We ran HISS on NbMoCN (#11) (using the TiNbCN cell parameters) and found that its calculated VBM–CBM gap is 0.00 eV.
When SnMo2S5Se (Cm) is calculated with mBEEF, the calculated VBM–CBM gap is 0.00 eV.
We ran DFT-r2SCAN on MgZnGeO4 (Cmc21) and found that its calculated VBM–CBM gap is 2.93 eV.
We ran DFT-HSE06 on GaBa (#166) (under uniaxial strain of -3% in the [11-20] direction) and found that its calculated VBM–CBM gap is 0.00 eV.
When LaAlO3 (Imma) is calculated with DFT-PBEsol, the calculated VBM–CBM gap is 3.73 eV. Experimentally, LaAlO3 (perovskite) has a band gap of 5.6 eV (d-state bandgap).
We ran HSE12s on Sr2PtSe (R-3m) (on the lattice of Ba2PtSe) and found that its calculated VBM–CBM gap is 1.78 eV.
We ran DFT-HSE06 on Mn2Sr2OTe2F2 (#139) and found that its calculated VBM–CBM gap is 2.39 eV.
When In3GaAs4 (P-4m2) is calculated with LC-ωPBE, the calculated VBM–CBM gap is 5.05 eV. As measured, In3GaAs4 (alloy, F-43m) has a band gap of 0.57 eV (13 K, photoluminescence).
When V2S3Se (Pm) is calculated with DFT-r2SCAN, the calculated VBM–CBM gap is 0.00 eV.
When HfGe (#63) is calculated with HSE12s, the calculated VBM–CBM gap is 0.00 eV. Experimentally, HfGe (Pnma) has a band gap of 0 eV (metallic, no gap).
When GaAgSeTe (#9) is calculated with DFT-HSE06, the calculated VBM–CBM gap is 1.24 eV.
When AlSc2F9 (#164) (-1.6% isotropic strain within the (0001) plane) is calculated with AK13, the calculated VBM–CBM gap is 6.98 eV.
We ran DFT-HSE06 on Al2GaP3 (#20) and found that its calculated VBM–CBM gap is 2.29 eV.
We ran B1WC on LaLiS2 (#141) and found that its calculated VBM–CBM gap is 3.07 eV.
When AlZnNO (#26) is calculated with TASK, the calculated VBM–CBM gap is 3.36 eV.
When Ga2In2As3Sb (#156) (at 1.5 GPa) is calculated with DFT-HSE06, the calculated VBM–CBM gap is 0.00 eV.